Simulation summary

Q: What does optB88-vdW give for hcp In [P63/mmc] (remark: doubtful: the k-mesh, or the interpolation on it, may be too coarse)?
A: The density of states N(E) averaged over approximately E_F ± 0.2 eV is 0.470 states/eV per atom and the average electron speed at the Fermi level is 12.55 10⁵ m/s.

Q: What does DFT (PBEsol) give for VNbN2 [P4/mmm, No. 123]?
A: The density of states N(E) averaged over approximately E_F ± 0.2 eV is 0.712 states/eV per atom and the average electron speed at the Fermi level is 4.858 10⁵ m/s.

Task: estimate the DFT (PBEsol) result for Ni5PtPd2 [P4/mmm, No. 123].
Answer: density of states N(E) averaged over approximately E_F ± 0.2 eV 1.589 states/eV per atom, spin polarization P close to the Fermi level -71.75 % and highest spin magnetic moment among all atomic sites 0.781 μB

Q: What does revPBE give for CsCl-type ZrCu?
A: The density of states N(E) averaged over approximately E_F ± 0.2 eV is 1.399 states/eV per atom and the average electron speed at the Fermi level is 2.946 10⁵ m/s.

Task: estimate the DFT (PBE) result for hcp Ni [P63/mmc].
Answer: density of states N(E) averaged over approximately E_F ± 0.2 eV 2.062 states/eV per atom, spin polarization P close to the Fermi level -83.33 % and highest spin magnetic moment among all atomic sites 0.691 μB
As measured, Ni (Fm-3m) has an ordered moment of 0.6 μB (for Ni, reduced to saturation at 0 K).

Q: What does DFT (PBE) give for Nb2Zr3C5 [I4/mmm, No. 139] (at 5 GPa)?
A: The density of states N(E) averaged over approximately E_F ± 0.2 eV is 0.296 states/eV per atom.

Task: estimate the DFT-LDA result for VAl [P-6m2, No. 187] (+1.5% biaxial strain in the (0001) plane, other dimensions held).
Answer: density of states N(E) averaged over approximately E_F ± 0.2 eV 0.707 states/eV per atom, elastic strain energy 7.387 meV atom⁻¹ and average in-plane stress (σ_xx + σ_yy)/2 (tensile > 0) 5.433 GPa

Task: estimate the rSCAN result for PbGaAu4 [R3, No. 146] (at 12 GPa).
Answer: density of states N(E) averaged over approximately E_F ± 0.2 eV 0.279 states/eV per atom

Task: estimate the DFT (PBE) result for WTaO4 [Cmmm, No. 65].
Answer: density of states N(E) averaged over approximately E_F ± 0.2 eV 0.510 states/eV per atom

Q: What does DFT (PBE) give for HfN [P6_3/mmc, No. 194] (at 15 GPa)?
A: The density of states N(E) averaged over approximately E_F ± 0.2 eV is 0.241 states/eV per atom.

Task: estimate the LAK result for TiHf2CN2 [Imm2, No. 44] (+2.25% biaxial strain in the (001) plane, other dimensions held).
Answer: density of states N(E) averaged over approximately E_F ± 0.2 eV 0.322 states/eV per atom

Q: What does DFT (PBE) give for TaScC2 [R-3m, No. 166] (-0.8% biaxial strain in the (0001) plane)?
A: The density of states N(E) averaged over approximately E_F ± 0.2 eV is 0.145 states/eV per atom, the elastic strain energy is 2.783 meV atom⁻¹ and the average in-plane stress (σ_xx + σ_yy)/2 (tensile > 0) is -4.318 GPa.

Task: estimate the DFT (PBEsol) result for Cu3Au-type SnPt3.
Answer: density of states N(E) averaged over approximately E_F ± 0.2 eV 0.300 states/eV per atom and average electron speed at the Fermi level 3.087 10⁵ m/s

Task: estimate the DFT (PBE) result for AuHf2 [I4/mmm, No. 139].
Answer: density of states N(E) averaged over approximately E_F ± 0.2 eV 0.355 states/eV per atom and average electron speed at the Fermi level 4.968 10⁵ m/s

Q: What does DFT (PBEsol) give for HfZrW2Mo2 [Imm2] (+0.75% biaxial strain in the (001) plane)?
A: The density of states N(E) averaged over approximately E_F ± 0.2 eV is 0.490 states/eV per atom, the elastic strain energy is 1.780 meV atom⁻¹ and the average in-plane stress (σ_xx + σ_yy)/2 (tensile > 0) is 2.193 GPa.

Q: What does DFT (r2SCAN) give for Al [Fm-3m]?
A: The density of states N(E) averaged over approximately E_F ± 0.2 eV is 0.356 states/eV per atom, the average electron speed at the Fermi level is 15.29 10⁵ m/s, the directionally averaged bare plasma frequency is 12.34 eV and the mean ρ_0 × λ over crystal directions is 5.377 10⁻¹⁶ Ω m².
In the lab, it shows a plasma energy of 15.1 eV (Drude plasma energy) and a product of resistivity and mean free path of 7.6 10⁻¹⁶ Ω m² (single crystal, by Fuchs' model, residual resistivity against thickness).